When Ag₂Ga₂SSe₃ (P1) (ordering with P1 symmetry, 67% of pairs unlike) is calculated with r2SCAN, the volume is 23.8 Å3/atom.
When Mg₂HgZnS₄ (Cm) (-1.5% isotropic strain within the (010) plane) is calculated with PET-OMat-S (machine-learned potential), the volume is 22.8 Å3/atom.
We ran SevenNet-l3i5 (machine-learned potential) on Rb₂LiAlH₆ (Fm-3m) and found that its volume is 13.3 Å3/atom.
When ZnO (P3m1) ([11-20] axis strained uniaxially by +1.2%) is calculated with rigid-ion Morse (force field), the volume is 11.7 Å3/atom. In the lab, unstrained ZnO (P63mc) shows a volume of 11.90 Å³/atom (293 K, diffraction).
We ran PBEsol on Ti₂NbMo₃ (R-3m) and found that its volume is 16.9 Å3/atom.
We ran SevenNet-l3i5+D3(BJ) (machine-learned potential) on C6H10N4O (P-1) (at 1 GPa) and found that its volume is 8.7 Å3/atom. Experimentally, C6H10N4O (P-1) at ambient pressure has a volume of 10.34 Å³/atom (123 K, diffraction).
We ran r2SCAN on TiNb₃Ga₄ (Pmm2) and found that its volume is 16.4 Å3/atom.
When HfRh₄In₂Si (P4/mmm) (+1% isotropic strain within the (001) plane) is calculated with PBEsol, the volume is 15.5 Å3/atom.
We ran HSE06 on Zn₃MnO₄ (Pmmm) and found that its volume is 10.1 Å3/atom.
We ran LDA on Sr₂LiAuO₄ (P4/mmm) and found that its volume is 13.2 Å3/atom.
We ran CHGNet 0.3.0 (machine-learned potential) on RuGaCl₆ (R-3) (+1.5% isotropic strain within the (0001) plane) and found that its volume is 22.8 Å3/atom.
We ran MACE-MPA-0 (machine-learned potential) on MnCu₄S₅ (I-4) (-1% isotropic strain within the (001) plane) and found that its volume is 17.9 Å3/atom.
We ran PBEsol on SnTe (P63/mmc) (started as wurtzite) and found that its volume is 39.0 Å3/atom. When SnTe (Fm-3m) is measured, the volume is 31.11 Å³/atom (diffraction).
When UBiTe (P4/nmm) (+1% isotropic strain within the (001) plane) is calculated with r2SCAN, the volume is 31.6 Å3/atom.
We ran PET-OMat-S (machine-learned potential) on HT-TiPtGe (-2.25% isotropic strain within the (001) plane) and found that its volume is 15.4 Å3/atom.
When MoSe2 (P-6m2) (at 1 GPa) is calculated with r²SCAN+D3(BJ), the volume is 20.6 Å3/atom.